Calculated properties

TiMo3CN3 (space group P3m1), +0.8% biaxial strain in the (0001) plane | PET-OMAD-S (machine-learned potential) | volume 10 Å³/atom
tetragonal KLaO₄Ti (space group I4mm, No. 107) | PBEsol | volume 13 Å³/atom; vs observed: KLaO4Ti (P4/nmm): volume = 14.20 Å³/atom (298 K, diffraction)
rhombohedral Pb₂SeTe (space group R-3m, No. 166) | PBE | volume 32 Å³/atom
tetragonal rubidium tetrachloropalladate (Rb₂PdCl₄) (space group P4/mmm, No. 123) | PBE | volume 34 Å³/atom
CuI2 (space group P4/mmm) | PBE+D3(BJ) | volume 37 Å³/atom
hexagonal GeHfRh (space group P-62m, No. 189), -2% uniaxial strain along [0001] | r²SCAN | volume 16 Å³/atom
orthorhombic O₆Si₂Ti (space group C222, No. 21) | PET-OMat-S+D3(BJ) (machine-learned potential) | volume 16 Å³/atom
rhombohedral Al₂AsSb (space group R3m, No. 160) | PBE+D3(BJ) | volume 26 Å³/atom
trigonal AlAsGa₂Sb₂ (space group P3m1, No. 156) | LDA | volume 26 Å³/atom
cubic InN₄Sc₃ (space group Pm-3m, No. 221), -0.8% biaxial strain in the (001) plane | WC | volume 12 Å³/atom
indium(III) arsenide (InAs) | r²SCAN | volume 28 Å³/atom; vs observed: volume = 27.79 Å³/atom (diffraction)
hexagonal O₈SiSn₆ (space group P6₃mc, No. 186), +1% uniaxial strain along [0001] | PET-OMat-S (machine-learned potential) | volume 19 Å³/atom; vs observed: unstrained O8SiSn6 (P63mc): volume = 18.77 Å³/atom (diffraction)
rhombohedral COTiZn (space group R3m, No. 160), +0.5% biaxial strain in the (10-10) plane | PBE | volume 13 Å³/atom
double perovskite La₂LiO₆Ru, -0.75% uniaxial strain along [010] | PBE (remark: not the ground state) | volume 13 Å³/atom; vs observed: unstrained La2LiO6Ru (P21/c): volume = 12.20 Å³/atom (diffraction)
rhombohedral CuO₂Ti (space group R-3m, No. 166) | PBEsol | volume 11 Å³/atom
tetragonal Al₂BiO₆Sc (space group I-42m, No. 121), at 7.5 GPa | LDA | volume 9 Å³/atom